When Ni2PbO4 [Fd-3m] is calculated with PBEsol+SOC, the computed band gap is 0.00 eV.
When ordered Cs0.5Rb0.5MgP [P4mm, no. 99] is calculated with DD-RSH-CAM, the computed band gap is 2.43 eV.
We ran TPSSh on zinc-blende ZnS ([110], [001] shear strain component = +4.5%) and found that its computed band gap is 2.92 eV. Experimentally, unstrained ZnS (sphalerite, F-43m) has a band gap of 3.54 eV (298 K).
We ran GW (G0W0 from r²SCAN) on Cs2KRbAu4Se4 [Imm2] and found that its computed band gap is 3.16 eV.
We ran rSCAN on chalcopyrite AgAlS2 [I-42d] and found that its computed band gap is 2.49 eV. In experiments on it, the band gap is 3.13 eV (single crystal, room-temperature gap).
When CsLiHgSe2 [I-4m2] is calculated with DD-r²SCANH, the computed band gap is 2.08 eV.
When ReRh2 [Cmcm, no. 63] (biaxially strained by +2% in the (010) plane, cell otherwise fixed) is calculated with WC, the computed band gap is 0.00 eV.
We ran HSE03 on MnAlH6 [R-3] (remark: doubtful: it relaxed to a cell whose proportions differ from the given one's by over 8%) and found that its computed band gap is 0.00 eV.
We ran LDA on Na2SnZrSe2S2 [P2/m, no. 10] and found that its computed band gap is 0.00 eV.
When ordered Cs0.5Li0.5Cl [P4/nmm, no. 129] is calculated with LDA, the computed band gap is 5.21 eV.
We ran M06-SX on MgGa2Se4 [R-3m, no. 166] and found that its computed band gap is 1.65 eV. In experiments on MgGa2Se4 (R-3m), the band gap is 2.2 eV (290 K, optical absorption).
When Zr8Co2NiPt [P422] is calculated with r2SCAN, the computed band gap is 0.00 eV.